First-principles data

At the PBE level, BaCaMn2O6 in P4/mmm (+0.5% biaxial strain in the (001) plane) (remark: not the ground state) shows an atomic volume of 11.6 Å^3/atom.
According to PBE, CrV4TaO12 in Cmmm has a net magnetization of 0.39 Bohr magnetons per atom.
At the HSE06@PBE level, In3AlN4 in No. 156 shows a calculated energy band gap of 1.20 eV.
According to rSCAN, NbVO5 in No. 8 ((001) biaxial strain, ε_∥ = +1.6%, ε_⊥ = 0) (remark: doubtful) has an effective mass of electrons of 2.74 m0.
According to PET-OMat-S (machine-learned potential), NbSiC2 in No. 156 has an elastic modulus C44 of 21.64 GPa and a polycrystalline Poisson's ratio ν (Hill average) of 0.357.
At the PBEsol level, B3AlP4 in No. 115 shows an elastic Debye temperature θ_D of 843.0 K.
According to PBE, Hg2Mn2N in Cmmm has an atomic volume of 18.0 Å^3/atom.
Experimentally, WMoS2Se2 (alloy, P63/mmc) has an optical gap of 1.74 eV (nanostructure, UV-Vis absorbance). At the GW (G0W0@PBE) level, WMoS2Se2 in No. 6 shows a calculated energy band gap of 1.15 eV.
According to r²SCAN, La2Zr2O7 in No. 227 (remark: doubtful) has a harmonic mean of the directional hole effective masses of 0.829 m0.
According to r²SCAN+rVV10, GeFe2O4 in No. 227 (ferromagnetic) has a net magnetization of 1.14 Bohr magnetons per atom.
According to SevenNet-0 (machine-learned potential), HfTi2Nb2N5 in R3m has an elastic modulus C44 of 149.5 GPa, a polycrystalline Poisson's ratio ν (Hill average) of 0.346, a longitudinal sound speed in the polycrystalline material of 6.900 km/s, a polycrystalline shear wave velocity of 3.345 km/s and an elastic Debye temperature θ_D of 509.0 K.
At the SevenNet-l3i5+D3(BJ) (machine-learned potential) level, Ge2CO6 in No. 5 (-0.8% equibiaxial strain in (001)) shows an atomic volume of 11.2 Å^3/atom.